LiSiON (Pca21) by r²SCAN => self-trapped hole (STH) binding energy 0.60 eV, self-trapped hole level depth 1.66 eV
Co5Cu3Al8 (Pm-3m) by r²SCAN => heat of formation -0.40 eV per atom
(121)-oriented Y2RhCuAs2 surface (Pmmn) by r²SCAN => E_vac − EF 3.74 eV
PdTi16V7O40 (P-1) by r2SCAN+U (remark: the magnetic order is undecided) => highest magnetic moment on any atom 2.04 Bohr magnetons, magnetization 0.00 T, lowest energy among non-FM spin configurations, referenced to FM -11 meV per magnetic atom
K15Ga7Al8O28(NH2)F3 (P1) by HSE => heat of formation -2.27 eV per atom
NbRh5 (Cmmm) by r²SCAN => G-modulus 147 GPa, Young's modulus (Y) 374 GPa
NbFeSb (Pnma) by r²SCAN => highest magnetic moment on any atom 2.09 Bohr magnetons, magnetization 0.00 T, magnitude of the spin polarization at the Fermi level 0.00 %, lowest energy among non-FM spin configurations, referenced to FM -53 meV per magnetic atom
Ir3B (P6_3/mmc) by r²SCAN => heat of formation -0.10 eV per atom
Hf13C8P3S3 (P3m1) by r²SCAN => mass density 10.62 g/cc, energy relative to the most stable decomposition products 35 meV atom⁻¹, cohesive energy 7.30 eV per atom, D(EF) 0.22 per eV per atom
Ca2AuSi3 (Fmmm) by r²SCAN => mass density 4.71 g/cc, energy relative to the most stable decomposition products -75 meV atom⁻¹, cohesive energy 4.29 eV per atom, D(EF) 0.12 per eV per atom
KCr2O4 (P2_1/m) by r2SCAN+U => mass density 3.70 g/cc, energy relative to the most stable decomposition products 47 meV atom⁻¹, D(EF) 0.43 per eV per atom
Rb2CaInOF5 (I4mm) by r²SCAN => atomic volume 16.8 Å^3/atom
Ag8Hg3Sn4TcTe8Se8 (C2) by r2SCAN+rVV10 => highest magnetic moment on any atom 3.04 Bohr magnetons, magnetization 0.00 T, lowest energy among non-FM spin configurations, referenced to FM -80 meV per magnetic atom
InAl3N4 (P-43m), (221) surface by r²SCAN (remark: may be polar) => surface formation energy 2.70 J/m^2
(130)-oriented orthorhombic Mn2B surface (Fddd) by r²SCAN => surface formation energy 2.64 J/m^2
ordered Sn0.1Si0.9 (P2/c) by HSE => calculated band gap 1.04 eV
LuYCu2O4 (R-3m) by HSE => calculated direct band gap 4.06 eV
(010)-oriented BiV3O9 surface (C222_1) by band alignment in G0W0 (on r2SCAN's bands) (remark: about 0.5 eV less on a face of like energy; a learned potential puts a cut that couldn't be used 0.06 J/m² lower) => IP (G0W0) 9.99 eV, G0W0 electron affinity of the most stable surface 5.58 eV
(010)-oriented ScInSe3 surface (Cmc2_1) by r2SCAN+rVV10 => surface formation energy 0.14 J/m^2
(102)-oriented stannite CuZn2InSe4 surface by r²SCAN => surface formation energy 0.44 J/m^2
TlAgMgCdSe4 (P-42c), nonmagnetic calculation by r²SCAN => mass density 5.60 g/cc, cohesive energy 2.90 eV per atom
Ba2Ag2ZnO2Se2 (Cmce), (511) surface by r²SCAN => ionization potential 3.83 eV
(20-21)-oriented Al3SbTe6 surface (P-31c) by r2SCAN+rVV10 => surface formation energy 0.28 J/m^2
Mn13(As6O12)2(OH)14 (P-1) by r2SCAN+U+rVV10 => mass density 3.46 g/cc, energy relative to the most stable decomposition products 15 meV atom⁻¹
K6NaLiSi8 (P213) by HSE => heat of formation -0.08 eV per atom
ScVO4 (C2/m) by r2SCAN+rVV10 => heat of formation -3.16 eV per atom
ZnMnSnO4 (P4122) by r²SCAN => K0 155 GPa
LaTh2Ru3 (Pmmn) by r²SCAN => heat of formation -0.39 eV per atom
Ba3Ge4Te (I4/mcm) by evGW0 => calculated band gap 1.20 eV
As2Te3 (P21/m) by r2SCAN+D4 => atomic volume 29.6 Å^3/atom [lab value: As2Te3 (C2/m): volume = 28.45 Å³/atom (diffraction)]
(112)-oriented ThZrSb surface (P4/nmm) by r²SCAN => surface formation energy 1.34 J/m^2
ThV26 (Im-3m) by r²SCAN => atomic volume 14.0 Å^3/atom